DFT results

At the DFT (PBE) level, FeCo$_2$Ni (P4/mmm, no. 123) shows an electronic density of states near the Fermi level (within about 0.2 eV) of 0.908 states/eV per atom, a Fermi-surface average of v$_F$ of 3.338 10⁵ m/s, a spin polarization ratio near the Fermi energy of -55.96 % and a maximum local spin moment of 2.639 μB. According to r2SCAN meta-GGA, RuNiGe$_2$ (Pmc2$_1$, no. 26) ((001) in-plane biaxial strain of +2.4%, no out-of-plane cell relaxation) has an electronic density of states near the Fermi level (within about 0.2 eV) of 0.226 states/eV per atom, an E$_{strain}$ of 16.82 meV per atom and a mean biaxial stress (tension positive) of 7.784 GPa. At the PET-OMat-S (machine-learned potential) level, InNb$_2$AsS$_4$ (P-3m1, no. 164) shows an elastic constant C$_{44}$ of 9.61 GPa, a ν$_{VRH}$ of 0.345, a polycrystalline longitudinal elastic wave velocity v$_l$ of 4.479 km s⁻¹, a polycrystalline transverse sound velocity of 2.178 km s⁻¹ and an elastic Debye temperature θ$_D$ of 266.4 K. In the lab, Cs2PtCl4 (Cmcm) shows a volume of 37.50 Å³/atom (diffraction). According to DFT (PBEsol), cesium tetrachloroplatinate (P4/mmm) has a volume of 35.5 Å3/atom. According to MACE-MPA-0 (machine-learned potential), Co3PdNi2 (P3m1) has an elastic constant C$_{44}$ of 89.38 GPa, a ν$_{VRH}$ of 0.286, a polycrystalline longitudinal elastic wave velocity v$_l$ of 5.908 km s⁻¹, a polycrystalline transverse sound velocity of 3.233 km s⁻¹ and an elastic Debye temperature θ$_D$ of 471.1 K. At the r2SCAN meta-GGA level, TaNbCN (P4/mmm, no. 123) (-2.4% (001) biaxial strain) shows a volume of 10.5 Å3/atom. At the optB88-vdW level, NbMo (Pm-3m, no. 221) shows a volume of 17.0 Å3/atom. At the DFT-LDA level, PbSe (Cmcm, no. 63) (remark: doubtful: it includes the strain energy of another functional's geometry) shows a total energy with respect to the NaCl-type structure of 44.16 meV per atom.